Computed values

Within DFT (r2SCAN), MoPd3 in P63/mmc is found to have a volume of 14.9 Å^3/atom.

KNaSSe in P3m1 was studied in DFT (r2SCAN), where its volume equals 29.0 Å^3/atom.

Ru4Al3Si in Pmmm was studied in PET-OMat-S (machine-learned potential), where its volume equals 13.3 Å^3/atom.

As2Ga3InN2 in P3m1 was studied in PET-OMat-S (machine-learned potential), where its volume equals 18.3 Å^3/atom.

Within DFT-PBEsol, Heusler Co2ScSn (at 15 GPa) is found to have a volume of 13.2 Å^3/atom. In the lab, Co2ScSn (Fm-3m) at ambient pressure shows a volume of 14.81 Å³/atom (diffraction).

Within vdW-DF3-opt1, H2HfSe in R3m (-2.25% biaxial strain in the (0001) plane) is found to have a volume of 11.4 Å^3/atom.

Within hybrid DFT (HSE06), ordered Sn0.5Ge0.2Si0.3 in R3m (at 3 GPa) is found to have a volume of 26.6 Å^3/atom.

Within BEEF-vdW, HfSe in P4/nmm is found to have a volume of 20.9 Å^3/atom.